Computed values

Crystal & Space group & System & Method & Remark & Result & experiment \\
\hline
PdPtGeSi & Pm, no. 6 & periodic 2/2 multilayer & PET-OMAD-S (machine-learned potential) & - & V/N 15.4 Å³/atom & - \\
tungsten disulfide (WS$_2$) & - & freestanding sheet, 2L, parallel orientation, S eclipsing S & PET-OMAD-S+D3(BJ) (machine-learned potential) & - & bilayer binding energy 0.618 J/m² & - \\
RuIrCo & P3m1, no. 156 & - & PBEsol & doubtful & total magnetic moment per atom 0.42 μB per atom & - \\
Co2Ni2GeSi3 & Pm & - & PBEsol & - & near-Fermi-level density of states (DOS, window half-width ≈ 0.4 eV) 0.355 states/eV per atom & - \\
LaAg2 & P6/mmm & - & PBEsol & - & E$_{form}$ -0.27 eV atom⁻¹ & - \\
H$_2$CaCdO$_2$Cl$_2$ & P3m1, no. 156 & periodic 2/2 multilayer & PBE & - & V/N 16.3 Å³/atom & - \\
SbBiSeTe$_2$ & - & freestanding sheet, 2L, parallel, top-layer Te over bottom-layer Se & PBE+D3(BJ) & - & bilayer binding energy 0.435 J/m² & - \\
SnPtSe2S2 & Cm & 1 + 1 superlattice & rev-vdW-DF2 & - & V/N 22.5 Å³/atom & - \\
fcc cobalt & - & - & PBEsol & - & near-Fermi-level density of states (DOS, window half-width ≈ 0.4 eV) 1.109 states/eV per atom; spin polarization near the Fermi level -70.31 %; largest atomic spin magnetic moment 1.731 μ_B & Co (cubic close-packed (fcc), nanocrystalline, Fm-3m): ordered moment 1.8 μB (film, 21.6 nm, for Co, 300 K, SQUID magnetometry) \\
InGaTe$_2$ & - & freestanding sheet, bilayer, one layer rotated by 180°, Te directly above Te & PBE0+D3(BJ)-ATM & - & theoretical band gap E$_g$ 2.40 eV & - \\
magnesium phosphide (Mg$_3$P$_2$) & Pn$\bar{3}$m, no. 224 & - & PBEsol & - & direction-averaged hole mass m$_h$ (harmonic mean) 0.612 m₀ & - \\
InAlNSb & P3m1, no. 156 & - & r²SCAN & - & near-Fermi-level density of states (DOS, window half-width ≈ 0.4 eV) 0.200 states/eV per atom & - \\
InGaSe$_2$ & - & freestanding sheet & PBE+D3 & - & theoretical band gap E$_g$ 1.47 eV & - \\
ZnCdHg4S2Te4 & P3m1 & 1 + 1 superlattice & PET-MAD-S 1.6 (machine-learned potential) & - & V/N 31.0 Å³/atom & - \\
SbAsS$_2$I$_2$ & P2$_1$/m, no. 11 & periodic 4/4 multilayer & PBE0@PBE & - & theoretical band gap E$_g$ 2.82 eV & - \\
Sc$_2$AlInN$_4$ & I$\bar{4}$m2, no. 119 & periodic 1/1 multilayer & PBEsol & - & effective mass of electrons 0.45 m₀ & - \\